Calculated properties

compound & space group & case & theory & remark & result & measured \\
\hline
Zn2SnGeBi4 & I-4 & - & SevenNet-l3i5 (machine-learned potential) & - & formation energy from the elements 0.1 eV atom⁻¹ & - \\
VMoC2 & R3m, no. 160 & - & r2SCAN & - & volume per atom 10 Å^3/atom & - \\
InNbO4 & I41md & - & r2SCAN+rVV10 & - & formation energy from the elements -2.5 eV atom⁻¹ & - \\
ordered Sn0.5Ge0.5O2 & Pmmm, no. 47 & - & MACE-MPA-0+D3(BJ) (machine-learned potential) & - & volume per atom 11 Å^3/atom & - \\
InVO4 & Cmcm & +0.75% biaxial strain in the (100) plane & r2SCAN & - & length of lattice vector a 5.716 Å; unit cell dimension b 8.587 Å; lattice parameter c 6.694 Å; ρ 4.644 g/cm³; mean NN distance 1.777 Å; d_min(O–first shell) 1.659 Å & InVO4 (Cmcm): a = 5.733, b = 8.501, c = 6.559 Å (powder XRD, on the paper's own axes); unstrained InVO4 (phase not stated): density 4.61 g/cm³ (crystalline phase) \\
WMo2Se2Te4 & P3m1, no. 156 & (0001)-plane biaxial strain: -1% & HSE06 & - & theoretical smallest direct gap 0.999 eV & - \\
ZrTiSi & I4/mmm & - & PBEsol & - & formation energy from the elements -0.8 eV atom⁻¹ & - \\
LaCu & P63/mmc, no. 194 & same cell size and shape as LaIr & rSCAN & - & theoretical band gap Eg 0.0 eV & - \\
ordered Hf1.5Zr0.5MoN3 & P-6m2, no. 187 & - & r2SCAN & - & formation energy from the elements -1.2 eV atom⁻¹ & - \\
Cu3Rh2Pt & P3m1 & on the lattice of Ru3Rh2Pt & HSE06 & - & total magnetic moment per atom 0.3 μB per atom & - \\
ordered Ge0.75Sn0.25O2 & C2/m, no. 12 & - & r2SCAN & - & G_VRH 130.3 GPa; VRH Young's modulus 330.6 GPa; νH 0.268; polycrystalline longitudinal elastic wave velocity vl 8.001 km s⁻¹; isotropic aggregate VS 4.504 km s⁻¹ & - \\
La2AgIn3 & P3m1, no. 156 & - & PBEsol & without LO-TO splitting & highest Γ-point phonon frequency 157 cm-1 & - \\